Computed values

- Si: revTPSS theoretical band gap 0.55 eV [measured: band gap 1.12 eV (diamond cubic, 300 K, absorptance spectroscopy with Tauc analysis)]
- moschelite (HgI) in I4/mmm, +1.5% uniaxial strain along [100], other dimensions held: MACE-MPA-0+D3(BJ) (machine-learned potential) strain energy per atom 0.397 meV/atom, uniaxial stress (tension positive) 0.232 GPa
- Ga3As2Sb in P3m1, -2% biaxial strain in the (0001) plane: DFT (PBE) cell parameter a 4.098 Å, lattice constant c 20.66 Å, mass density 5.314 g/cc, mean distance to the closest neighbouring atom 2.505 Å, minimum distance from Sb to its nearest neighbors 2.586 Å, longest Sb–X distance (X = first-shell neighbor) 2.682 Å
- Ba2SnS4 in Ama2, orthorhombic: PET-MAD-S 1.6 (machine-learned potential) cell volume per atom 30.8 Å3/atom [measured: Ba2SnS4 (Pna21): volume 29.54 Å³/atom (diffraction)]
- ScBi2FeO6 in R3, rhombohedral: CHGNet 0.3.0 (machine-learned potential) (remark: without LO-TO splitting) maximum zone-center phonon frequency (no LO-TO splitting) 599 cm^-1
- Hg3S2Se in P3m1, trigonal, keeping the Cd3S2Se lattice: DFT (PBE) (remark: doubtful) second-order elastic constant C44 11.47 GPa, Poisson's ratio (Hill) 0.396, longitudinal wave velocity of the polycrystalline aggregate 3.102 km/s, S-wave velocity of the polycrystalline material 1.290 km/s, elastic Debye temperature θ_D 144.3 K
- SrRuO3 in C2/m, monoclinic, +2% (100) biaxial strain, out-of-plane dimension fixed: MACE-MPA-0 (machine-learned potential) strain energy per atom 7.782 meV/atom, ⟨σ_∥⟩ (tension positive) 4.412 GPa
- In2Ga3AlN6 in P3m1, trigonal: PET-MAD-S 1.6 (machine-learned potential) (remark: without LO-TO splitting) maximum zone-center phonon frequency (no LO-TO splitting) 770 cm^-1